Computed values

Calculations on vanadium dioxyfluoride in Cc, #9 (start: r²SCAN) with GW (G0W0@r2SCAN) yield a computed energy band gap of 3.86 eV. Calculations on Sr2WO5 in Pna21 with r2SCAN yield a computed energy band gap of 3.46 eV. As measured, Sr2WO5 (Pna21) has a band gap of 4.0 eV (powder, UV-vis diffuse reflectance). With HSE06, we obtain for K2Sn2BiAs in Pmc2_1, #26 a computed energy band gap of 0.46 eV. Calculations on aluminum iodide in R-3, #148 with HSE06+D3 yield a computed energy band gap of 2.93 eV.